When tetragonal VTa2 intermetallic (I4/mmm) is calculated with r²SCAN, the theoretical band gap is 0.0 eV.
We ran HSE on trigonal rubidium mercury bismuth chloride RbHgBiCl6 (P312) and found that its theoretical band gap is 4.1 eV.
We ran PET-OMat-S+D3(BJ) (machine-learned potential) on orthorhombic strontium sulfide SrS3 (Aea2) (at the lattice parameters of BaS3) (remark: without LO-TO splitting) and found that its top optical phonon is 455 cm-1.
We ran HSE on cubic BaPt4In intermetallic (F-43m) and found that its bulk modulus is 136 GPa.
We ran GGA-PBEsol on monoclinic FLuO (P2_1/c) (remark: without LO-TO splitting) and found that its top optical phonon is 625 cm-1.
We ran PET-MAD-S 1.6 (machine-learned potential) on hexagonal SrPt2Zn3 intermetallic (P6/mmm) (+1.12% shear, axes [11-20] and [1-100]) (remark: without LO-TO splitting) and found that its top optical phonon is 227 cm-1.
We ran r²SCAN on cubic magnesium scandium nitride MgSc3N (Pm-3m) (remark: without LO-TO splitting) and found that its top optical phonon is 394 cm-1.
When tetragonal Mg2NbPd3 intermetallic (P4/mmm) is calculated with MACE-MPA-0 (machine-learned potential), the lowest optical phonon at the zone centre (negative if imaginary) is 74.11 cm⁻¹.
When tetragonal CuEuFS (P4/nmm) is calculated with HSE, the energy of formation is -2.2 eV/atom.
When Li4BaSr3P4 (C2/m) is calculated with DFT-LDA (remark: doubtful), the mean electron mass is 0.44 m_e.
We ran r²SCAN on TaWGe (P4/nmm) and found that its volume is 16 Å³/atom.
We ran HSE on tetragonal calcium gold ruthenium silicide CaAuRuSi2 (I-4m2) and found that its volume is 17 Å³/atom.
When rhombohedral LaC3O6H3 (R3m) is calculated with TM, the volume is 11 Å³/atom.
When monoclinic La6N4SSe (C2/m) is calculated with MACE-MPA-0 (machine-learned potential), the energy of formation is -1.6 eV/atom.
When orthorhombic beryllium cadmium zinc telluride BeCd2Zn2Te5 (Imm2) is calculated with r²SCAN, the static permittivity is 10.
We ran HSE on hexagonal C40 Si2Ti (remark: without LO-TO splitting) and found that its top optical phonon is 397 cm-1.
When RhRu (Pm-3m) is calculated with r²SCAN, the energy of formation is 0.5 eV/atom.
We ran DFT-LDA on orthorhombic Ag2AuCu5 intermetallic (Cmmm) (remark: doubtful: it includes the strain energy of another functional's geometry) and found that its energy of mixing from Au3Cu5 and Ag3Cu5 in the Cmmm structure is 0.972 meV/atom.
Measurements on unstrained AgGaS2 (I-42d) find a highest zone-centre phonon of 368.3 cm⁻¹ (E(TO) mode). We ran PET-OMat-S (machine-learned potential) on tetragonal AgGaS2 ((110) plane strained biaxially by -3%) (remark: without LO-TO splitting) and found that its top optical phonon is 354 cm-1.
We ran PBE0 on rhombohedral Ge3Hf3N8 (R-3m) (under biaxial strain of +3% in the (11-20) plane, other dimensions fixed) and found that its theoretical band gap is 3.0 eV.
We ran MS2 on cubic NbZrMo4 intermetallic (F-43m) and found that its density of states within about 0.2 eV of the Fermi level is 0.664 states/eV per atom.
When RbAu3Se2 (P-3m1) is calculated with HSE, the energy of formation is -0.5 eV/atom.
When tetragonal Y3Cu2Al intermetallic (P4/mmm) is calculated with GGA-PBEsol, the elastic constant C33 is 107.3 GPa, the elastic constant C44 is 42.40 GPa, the Drude plasma energy (mean over directions) is 3.257 eV, the Drude plasma energy (in the basal plane) is 3.463 eV, the Drude plasma energy (along c) is 2.800 eV and the resistivity times mean free path, ρλ (mean over directions) is 19.44 10⁻¹⁶ Ω m².
We ran mBEEF on tetragonal strontium calcium sulfide SrCa3S4 (P4/mmm) (remark: doubtful) and found that its mean electron mass is 0.46 m_e.